Simulation summary

When PbBr2 (Pnma) is measured, the volume is 30.34 Å³/atom (diffraction).
Task: estimate the LAK result for orthorhombic lead(II) bromide.
Answer: atomic volume 33.1 A^3/atom

Experiment gives LiCaAlF6 (P-31c) a volume of 11.63 Å³/atom (diffraction).
Task: estimate the r2SCAN result for lithium calcium aluminum fluoride (LiCAF).
Answer: atomic volume 11.5 A^3/atom